With r2SCAN+rVV10, we obtain for Rb2LiScI6 in Fm-3m a volume per atom of 39 Å^3/atom.
Calculations on HfIr2Si2 in P-3m1 with r²SCAN yield a volume per atom of 17 Å^3/atom.
With r²SCAN, we obtain for Pt3Ga in P4/mbm a density ρ of 18.17 g/cc, a formation energy with respect to competing phases of -41 meV atom⁻¹, an atomization energy per atom of 5.45 eV/atom and a DOS at the Fermi level of 0.54 per eV per atom.
With r2SCANh, we obtain for tetragonal LaBiOS2 a theoretical electronic band gap of 1.4 eV. Experimentally, it has a band gap of 1.0 eV (tetragonal layered, CeOBiS2 type, powder, diffuse reflectance).
With r²SCAN, we obtain for Y2AgAu4In in R-3m a shear modulus μ of 17 GPa and an elastic modulus of 48 GPa.
With r²SCAN, we obtain for Fe4Pt9Au3 in Pm-3m a formation energy with respect to competing phases of 46 meV atom⁻¹ and a DOS at the Fermi level of 0.41 per eV per atom.
Calculations on AgAsTeO6 in P312 with AFQMC on cohesion (with the RPA's size correction) yield an AFQMC cohesive energy of 3.77 eV/atom and a correlation share of E_coh of 63 %.
With optB86b-vdW, we obtain for Pa in R-3m a magnetic moment of 0.0 Bohr magnetons per atom.
With HSE06+D3, we obtain for AgTcCl6 in C2 a magnetic moment of 0.2 Bohr magnetons per atom.
Calculations on SnBi2 in R-3m with r²SCAN yield an E_form of 0.1 eV/atom.
With r2SCAN+D4, we obtain for PtGaI5Cl2 in P-1 a density ρ of 5.08 g/cc.
With r2SCAN+rVV10, we obtain for CsLaS2 in P-3m1 a density ρ of 4.29 g/cc and an atomization energy per atom of 4.93 eV/atom.
With r2SCANh, we obtain for MoF3 in R-3c a volume per atom of 14 Å^3/atom. Measurements on it find a volume of 14.10 Å³/atom (diffraction).
Calculations on ReOs3B in P63mc with r²SCAN yield a shear modulus μ of 236 GPa and an elastic modulus of 592 GPa.
With r²SCAN, we obtain for Au3Zn in Pmmn a density ρ of 16.37 g/cc, a formation energy with respect to competing phases of 26 meV atom⁻¹, an atomization energy per atom of 3.06 eV/atom and a DOS at the Fermi level of 0.26 per eV per atom.
With r²SCAN, we obtain for K2Sr2Mo3O12 in P1 a volume per atom of 18 Å^3/atom.
Calculations on W4Os3B3 in P63mc (no spin) with r²SCAN yield a shear modulus μ of 121 GPa and an elastic modulus of 325 GPa.
With HSE, we obtain for AgBr in P63/mmc a theoretical minimum direct band gap of 2.55 eV. When AgBr (phase not stated) is measured, the smallest direct gap is 4.44 eV (4.2 K, exciton peak plus binding energy, optical absorption).
With r²SCAN, we obtain for Cs2RbGaF6 in Fm-3m a magnetic moment of 0.0 Bohr magnetons per atom.
Calculations on NaInSi2O6 in C2/c with GGA-PBE yield a volume per atom of 12 Å^3/atom. Experimentally, it has a volume of 11.59 Å³/atom (diffraction).
With HSE, we obtain for BeB2C2 in Imm2 a volume per atom of 8 Å^3/atom.
With r²SCAN, we obtain for MnCN2 (manganese carbodiimide) in F222 a density ρ of 2.86 g/cc and an atomization energy per atom of 5.37 eV/atom.
Calculations on CsNi2As2 in I4/mmm with r²SCAN yield a magnetic moment of 0.0 Bohr magnetons per atom.
With r²SCAN, we obtain for SrHgO2 in R-3 a volume per atom of 19 Å^3/atom. As measured, SrHgO2 (P3221) has a volume of 20.14 Å³/atom (diffraction).
Calculations on ordered Rb1.5K0.5NaP in P3m1 with r²SCAN yield an electronic contribution to the dielectric constant from r2SCAN of 5.81.
Calculations on NiB (nickel monoboride) in P63/mmc with r²SCAN yield a shear modulus μ of 78 GPa and an elastic modulus of 212 GPa.
Calculations on LaThPS3 in P21/m with r²SCAN yield an E_form of -2.0 eV/atom.
Calculations on ScTiSi in P-62m with GGA-PBE yield a theoretical electronic band gap of 0.0 eV.
With GGA-PBE, we obtain for Zr2Fe3Co in R-3m an E_form of -0.3 eV/atom.
Calculations on NiP in P21/c with GGA-PBE yield a theoretical electronic band gap of 0.0 eV.
With r²SCAN, we obtain for Tl3TcO5 in Pmma a magnetic moment of 0.0 Bohr magnetons per atom.
With HSEsol, we obtain for ordered Cs0.5Rb0.5SnI3 in Fm-3m a magnetic moment of 0.0 Bohr magnetons per atom.